DFT results

Task: estimate the rVV10 result for a 2D sheet of MgSiTe3 in R3m, rhombohedral (3-layer-thick film).
Answer: density of electronic states g(E) within roughly 0.2 eV on either side of the Fermi level 0.482 states/eV per atom

Task: estimate the PET-OMat-S (machine-learned potential) result for the (001) ReMo2 surface in Fmmm, orthorhombic (d_slab = 19.9 Å).
Answer: surface energy per unit area 2.81 J/m2

Q: What does PBE+D3(BJ) give for a sheet of LuTaS2Se2 in Pm (1 layer)?
A: The cleavage energy Ecl is 0.44 J/m2.

Experimentally, MgGeO3 (phase not stated) has a formation enthalpy of -1208.3 kJ/mol (298 K).
Q: What does PBE give for MgGeO3 in R32?
A: The heat of formation is -2.08 eV per atom.

Q: What does PBE+D3(BJ) give for the (11-20) Cd2SSe surface in P3m1, trigonal (d_slab = 6.4 Å)?
A: The electron affinity χ is 3.94 eV.

Q: What does vdW-DF-cx give for ZrHf2Se6 in C2/m, monoclinic (remark: doubtful: it includes the strain energy of another functional's geometry)?
A: The heat of formation is -1.35 eV per atom.

In the lab, AlN (wurtzite, P63mc) shows an electron affinity of 1.9 eV (298 K).
Q: What does r2SCAN+D3(BJ) give for the (10-10) aluminum nitride surface (d_slab = 10.8 Å)?
A: The electron affinity χ is 2.64 eV.

Experimentally, ZnO (hexagonal, P63mc) has a bulk modulus of 143 GPa (polycrystal, 293 K).
Q: What does rigid-ion Morse (force field) give for ZnO in F-43m?
A: The bulk modulus is 152 GPa.

Task: estimate the revPBE result for a neutral P vacancy (next to 1 Al and 3 Ga) in InGaAlP3 in P3m1 (24-atom cell) (remark: doubtful: the moment doesn't fit the electron count, so bands are partly filled on this k-mesh).
Answer: total spin magnetic moment of the cell 0.555 μ_B and max. atomic spin moment ms 0.102 μ_B

Task: estimate the mBJ result for a N-for-O substitution (site 5 of 5) in TiHfZr2Ba4O12 in I4mm, tetragonal (8.33% N doping).
Answer: total spin magnetic moment of the cell 1 μ_B and max. atomic spin moment ms 0.552 μ_B

Q: What does PBEsol give for the (010) surface of 2-MnP4 in P-1 (5.4 Å film) (remark: doubtful)?
A: The vacuum work function is 5.24 eV.

Task: estimate the PBEsol result for the (11-20) CdMgSe2 surface in R3m, rhombohedral (d_slab = 4.3 Å).
Answer: electron affinity χ 3.66 eV

Q: What does vdW-DF give for the (11-20) tr3-calcium disilicide surface (d_slab = 3.8 Å) (remark: doubtful)?
A: The vacuum work function is 2.91 eV.

Q: What does r2SCAN+rVV10 give for PdPtSi2 in Pmn21, orthorhombic?
A: The calculated Eg is 0.00 eV.

In experiments on CdI2 (P63mc), the smallest direct gap is 3.8 eV (at an unstated temperature, by optical reflectivity, on a single crystal).
Q: What does PBE+D3(BJ) give for a 2D sheet of 2H-cadmium(II) iodide (3-layer-thick film)?
A: The calculated smallest direct gap is 2.494 eV.

Task: estimate the LDA result for a 2D sheet of TiSnSe4.
Answer: vacuum work function 6.03 eV

Q: What does SCAN give for Al substituting for Si (next to 3 C) in Si3C in R3m (1 in 21) (remark: doubtful: it includes the strain energy of another functional's geometry)?
A: The ΔE_sub is -1.47 eV.

Experimentally, Sb2Se3 (R-3m) has a = 4.02 Å (film, 15 nm, RHEED).
Q: What does PBE+D3(BJ) give for rhombohedral antimony triselenide?
A: The unit cell dimension a is 4.025 Å and the c lattice constant is 28.01 Å.

In the lab, TaC (Fm-3m) shows a formation enthalpy of -34.1 kcal/mol, or -0.739 eV/atom (298.15 K).
Task: estimate the optB88-vdW result for rock-salt tantalum monocarbide (remark: doubtful: it includes the strain energy of another functional's geometry).
Answer: heat of formation -0.68 eV per atom

Q: What does PET-MAD-S 1.6 (machine-learned potential) give for Si4C3Sn in P3m1, trigonal?
A: The heat of formation is 0.35 eV per atom.

Q: What does revPBE give for Ga2AlB3N3P3 in P31m, trigonal?
A: The average electron effective mass is 0.26 m0.

Task: estimate the r2SCAN result for the neutral Ti vacancy in Ti2HfN3 in I4/mmm, tetragonal (30-atom cell, chemical potentials of the pure elements) (remark: doubtful: it includes the strain energy of another functional's geometry).
Answer: ΔEf 2.16 eV

Q: What does PBE give for Al2PAs in P-4m2, tetragonal?
A: The average volume per atom is 22.2 Å^3/atom.

Task: estimate the PBE result for the (010) NiPtV surface in Imm2, orthorhombic (d_slab = 3.7 Å).
Answer: ⟨dNN⟩ 2.423 Å, film thickness measured between the outermost atomic centers 1.861 Å and minimum nearest-neighbour distance 2.369 Å